| Crystal | Space group | System | lab value | Theory | Remark | Result |
|---|---|---|---|---|---|---|
| GaAl3N4 | Cm | - | - | DFT-LDA | - | electron effective mass m* 0.30 mₑ |
| Ge2SiN4 | I-42d | In substituting for Si, 1 in 4 | - | GGA-PBE | - | net spin magnetic moment per cell 0.999 Bohr magnetons; max. atomic spin moment ms 0.080 Bohr magnetons |
| Ga4In2P3As3 | Cm | - | - | GGA-PBEsol | - | density ρ 4.963 g/cm³; mean nearest-neighbour distance 2.424 Å; cell parameter a 14.97 Å; unit-cell parameter b 4.004 Å; unit-cell edge length c 9.583 Å; conventional unit cell angle β 105.7 ° |
| BiRuY | F-43m | (110)-oriented surface, d_slab = 9.4 Å | - | GGA-PBE | - | specific surface energy 0.85 J/m² |
| Si2CGe | Cm | - | - | DFT-LDA | - | density of states N(E) averaged over approximately EF ± 0.2 eV 0.134 states/eV per atom |
| zincite (ZnO) | - | (10-10)-oriented surface, d_slab = 5.6 Å | - | PBEsol+D3(BJ) | - | specific surface energy 1.50 J/m² |
| halite (NaCl) | - | (110)-oriented surface, d_slab = 9.9 Å | NaCl (Fm-3m): surface energy 0.3 J/m² (in air, splitting) | WC | doubtful: it includes the strain energy of another functional's geometry | specific surface energy 0.38 J/m² |
| molybdenite (MoS2) | P63/mmc | at a (0001) biaxial strain of +1% | - | DFT-LDA | - | calculated largest gap near EF 0.697 eV; calculated energy separation between the highest filled and lowest empty states 0.697 eV |
| galena (PbS) | Fm-3m | - | volume 26.06 Å³/atom (250 K, diffraction) | GGA-PBEsol | - | cell volume per atom 25.8 Å³ per atom |
| GeSi4C5 | P3m1 | neutral point defect Ge(Si) (site 4 of 4), supercell of 40 atoms | - | HSE06@PBE | - | calculated largest gap near EF 2.586 eV; calculated energy separation between the highest filled and lowest empty states 2.586 eV |
| B2Te5 | I4/m | (100)-oriented surface, d_slab = 11.5 Å | - | PBEsol+D3(BJ) | - | ionization energy 4.80 eV |
| BiNaF4 | R-3m | (11-20)-oriented surface, d_slab = 8.0 Å | - | GGA-PBE | - | electron affinity 2.10 eV |
| ScInN2 | P3m1 | - | - | DFT-LDA | - | reciprocal of the direction-averaged inverse hole effective mass 0.562 mₑ |
| SnGeSi4 | Imm2 | (010)-oriented surface, 8.0 Å layer with hydrogen surface passivation | - | DFT-LDA | doubtful: it includes the strain energy of another functional's geometry | surface formation energy with respect to the bulk and H2 molecules 0.034 J/m² |
| Sn3SSeTe | P3m1 | (11-20)-oriented surface, d_slab = 6.4 Å | - | GGA-PBEsol | - | electron affinity 4.13 eV |
| MoLaKO4 | P4/nmm | point defect Bi(Mo), 1/4 substitution | - | HSE | - | net spin magnetic moment per cell 3.889 Bohr magnetons; max. atomic spin moment ms 0.640 Bohr magnetons |
| MoSSe | P63mc | 2D form, 1L | MoSSe (P3m1): band gap 1.96 eV (film, 1 layer, 13 K, scanning tunnelling spectroscopy) | r²SCAN+rVV10 | - | calculated Eg 1.79 eV |
| GaAl2Li3O6 | C2/m | - | - | DFT-LDA | - | electron effective mass m* 0.53 mₑ |
| HfN | P63/mmc | (10-10) surface, 5.5 Å film | - | AM05 | doubtful: it includes the strain energy of another functional's geometry | specific surface energy 2.34 J/m² |
| Sr2Li2CTe | Pmn21 | (100)-oriented surface, d_slab = 8.2 Å | - | PET-OMat-S (machine-learned potential) | - | specific surface energy 0.31 J/m² |
| AlGa3As4 | Pm | - | - | GGA-PBEsol | - | cell parameter a 6.606 Å; unit-cell parameter b 4.011 Å; unit-cell edge length c 6.945 Å |
| GaAl7Te3Se3S2 | Pm | - | - | PET-OMAD-S+D3(BJ) (machine-learned potential) | - | ΔHf -0.49 eV/atom |
| C11b AlCr2 | I4/mmm | (100)-oriented surface, d_slab = 4.4 Å | - | PET-OMat-S (machine-learned potential) | - | specific surface energy 2.64 J/m² |
| Al2GaRu2Pt | Cmmm | - | - | r²SCAN+rVV10+SOC | doubtful: it includes the strain energy of another functional's geometry | ΔHf -0.77 eV/atom |